Calculated properties

HfGe2O6 (C2/c)
functional: HSE06
calculated least direct gap: 6.00 eV
calculated band gap with spin-orbit coupling: 5.97 eV

CaB2C6 (Cmmm)
functional: r2SCAN+rVV10
volume: 11 Å³ per atom

V<sub>2</sub>C (P-3m1)
functional: r2SCAN+D4
formation energy: -0.6 eV per atom
experimental value: V2C (phase not stated): formation enthalpy = -146 kJ/mol (298 K)

CaTi2O4-type Fe<sub>3</sub>O<sub>4</sub>
functional: a learned potential, harmonic, on a structure that the potential relaxed and DFT didn't
lowest optical phonon at Γ (negative if imaginary) by a learned potential: -24 cm⁻¹
highest phonon at Γ without the LO shift by a learned potential: 596 cm⁻¹
lowest phonon among the waves that double the cell (negative if imaginary) by a learned potential: 32 cm⁻¹
top of the phonon spectrum by a learned potential: 612 cm⁻¹
experimental value: Fe3O4 (magnetite (inverse spinel), Fd-3m): highest zone-centre phonon = 667 cm⁻¹ (micro-Raman)

MgHf2N3 (Pnma)
functional: r2SCAN
formation energy: -1.8 eV per atom

Y<sub>2</sub>CTe (R-3m), temperature: 300
functional: r2SCAN
share of the heat-carrying phonons' scattering that is by four-phonon collisions at 300 K by the Boltzmann equation in r2SCAN: 7.4 %
free path beyond which half of the heat is carried at 300 K by the Boltzmann equation in r2SCAN: 16.3 nm

ullmannite-type IrSbSe (P2<sub>1</sub>3)
functional: r2SCAN
volume: 20 Å³ per atom

Ca2Au3Ga2 (Cmcm), (010) surface
functional: PBEsol
work function: 4.3 eV

SrPd<sub>6</sub>Sn<sub>4</sub> (P-6m2), (11-21) surface plane
functional: r2SCAN+rVV10
surface energy: 1.2 J/m²

Hf<sub>8</sub>ON<sub>2</sub> (C2/m)
functional: r2SCAN
density: 13.32 g/cm³
energy above competing phases: 28 meV/atom
cohesive energy: 7.08 eV/atom
states at Fermi level: 0.43 per eV per atom

Ca4Ta6O19 (I23)
functional: the Bethe-Salpeter equation (on r2SCAN's bands)
binding energy of the lowest singlet exciton by the Bethe-Salpeter equation: 0.509 eV
height of the lowest singlet exciton above the lowest triplet: 31.8 meV
best-polarised oscillator strength of the first bright exciton: 1.8 per nm³
total oscillator strength of the first bright exciton: 1.82 per nm³
separation of the lowest singlet from the first that isn't dark: 152 meV
height of the first bright exciton above the lowest singlet: 152 meV

ScTiN (Pmc2<sub>1</sub>)
functional: r2SCAN
bulk modulus: 124 GPa

Mg<sub>2</sub>ZnSeS<sub>2</sub> (Cmc2<sub>1</sub>)
functional: r2SCAN
lattice thermal conductivity along a at 300 K by the Boltzmann equation in r2SCAN: 10.46 W/(m K)
lattice thermal conductivity along b at 300 K by the Boltzmann equation in r2SCAN: 10.96 W/(m K)
lattice thermal conductivity along c at 300 K by the Boltzmann equation in r2SCAN: 12.93 W/(m K)
free path beyond which half of the heat is carried at 300 K by the Boltzmann equation in r2SCAN: 130.7 nm
mean lattice thermal conductivity with one isotope of each element at 300 K by the Boltzmann equation in r2SCAN: 11.85 W/(m K)
share of the heat-carrying phonons' scattering that is by four-phonon collisions at 300 K by the Boltzmann equation in r2SCAN: 9.1 %

SrSm<sub>2</sub>O<sub>4</sub> (Fd-3m)
functional: r2SCAN
electronic permittivity: 3.60
lowest optical vibration at Γ: 70 cm⁻¹
highest vibration at Γ, with the longitudinal shift: 537 cm⁻¹

monoclinic AlNbO<sub>4</sub>
functional: r2SCAN
bulk modulus: 193 GPa

ordered Cd<sub>0.2</sub>Zn<sub>0.8</sub>Te (P3m1)
functional: AMSET without the carriers' screening of phonons (r2SCAN's bands fitted to HSE06's, with spin-orbit coupling)
share of polar phonons in the pure crystal's scattering of electrons at 600 K: 94 %
ratio of the best axis's peak power factor with electrons at 600 K by AMSET to the worst axis's at that doping: 36.6
peak power factor with electrons at 600 K by AMSET along the best axis: 7.4 μW/(cm K²)
conductivity with 10¹⁹ electrons per cm³ at 600 K by AMSET: 185 S/cm
mobility with 10¹⁹ electrons per cm³ at 600 K by AMSET: 116 cm²/(V s)

BaRh2 (Fd-3m)
functional: r2SCAN
formation energy: -0.2 eV per atom

SrPd2Sn2 (P21/m), (010) surface
functional: r2SCAN
work function: 3.9 eV

Sc<sub>2</sub>SbO (Pmmn)
functional: the Boltzmann equation for a metal (on r2SCAN's electron-phonon coupling, with PBEsol's spin-orbit correction)
mean free path of electrons at 300 K: 5.2 nm
phonon-limited resistivity at 300 K: 38.97 μΩ cm
resistivity at 300 K of a square wire 8 nm wide in r2SCAN, with any correction for spin-orbit coupling: 37.6 μΩ cm
Drude lifetime of the electrons at 300 K in r2SCAN, with any correction for spin-orbit coupling: 11.1 fs
ratio of the highest to the lowest resistivity by direction in r2SCAN, with any correction for spin-orbit coupling: 20.64
phonon-limited resistivity at 300 K along the best direction in r2SCAN, with any correction for spin-orbit coupling: 25.12 μΩ cm

Mg<sub>5</sub>CdO<sub>6</sub> (C2/m)
functional: HSE06
calculated least direct gap: 5.01 eV

InAlAs2 (R3m)
functional: r2SCAN
density: 4.74 g/cm³
energy above competing phases: 27 meV/atom
cohesive energy: 3.41 eV/atom

Mn<sub>5</sub>Fe<sub>2</sub> (C2/c)
functional: r2SCAN
density: 6.88 g/cm³
energy above competing phases: 81 meV/atom
cohesive energy: 3.56 eV/atom
states at Fermi level: 0.54 per eV per atom

BaYZn<sub>3</sub>GaO<sub>7</sub> (P6<sub>3</sub>mc)
functional: r2SCAN
remark: without LO-TO splitting
highest zone-center phonon: 685 cm⁻¹

Cu<sub>2</sub>GaAlTe<sub>4</sub> (I-4)
functional: r2SCAN+rVV10
lattice thermal conductivity in its best direction at 300 K by the Boltzmann equation in r2SCAN: 12.32 W/(m K)

WSe<sub>2</sub> (R3m)
functional: HSE06+D3
formation energy: -0.6 eV per atom
experimental value: WSe2 (P63/mmc): formation enthalpy = -190 kJ/mol, or -0.64 eV per atom (at 298 K)

Fe<sub>7</sub>InN<sub>2</sub> (Fm-3m)
functional: r2SCAN
calculated band gap: 0.0 eV

MgZn7Se8 (F-43m)
functional: HSE06
complexity factor of the holes in HSE06: 1.9
hole mass in HSE06, in the lightest direction: 0.72 mₑ
hole mass in HSE06, in the heaviest direction: 0.72 mₑ
least vertical distance from the holes' band to the next, near its edge, in HSE06: 0.00 eV
assured complexity factor of the holes in HSE06: 1.9
assured density-of-states mass of the holes in HSE06: 1.10 mₑ

Bi<sub>3</sub>O<sub>2</sub>S<sub>3</sub> (C2/m)
functional: r2SCAN
shear modulus: 24 GPa
Young's modulus: 64 GPa

HfNbO4 (I41md, No. 109)
functional: Boltzmann equation in the hybrid HSE06
remark: without scattering by spins
ratio of the best direction's lattice thermal conductivity to the worst's at 300 K by the Boltzmann equation in HSE06: 1.15
lattice thermal conductivity in its worst direction at 300 K by the Boltzmann equation in HSE06: 10.40 W/(m K)
mean lattice thermal conductivity at 300 K by the Boltzmann equation in HSE06: 10.90 W/(m K)
mean lattice thermal conductivity in HSE06 at 300 K in grains of 50 nm: 6.1 W/(m K)

Sr<sub>5</sub>Bi<sub>2</sub>Sb<sub>2</sub> (Cmce)
functional: r2SCAN+rVV10
magnetic moment: 0.0 μB per atom

Sr<sub>3</sub>ZnO (Pm-3m)
functional: r2SCAN
calculated band gap: 0.0 eV

defect chalcopyrite HgIn2Te4 (I-4)
functional: strained cells' levels (r2SCAN, without spin-orbit coupling)
electrons' deformation potential: 3.6 eV